TlSbTe₂ in C2/m was studied in r2SCAN+rVV10, where its V/N equals 33.2 Å³ per atom. Experimentally, TlSbTe2 (R-3m) has a volume of 32.93 Å³/atom (diffraction).

rhombohedral CsGeCl3 in R3m was studied in hybrid DFT (HSE06), where its calculated lowest direct bandgap equals 2.43 eV.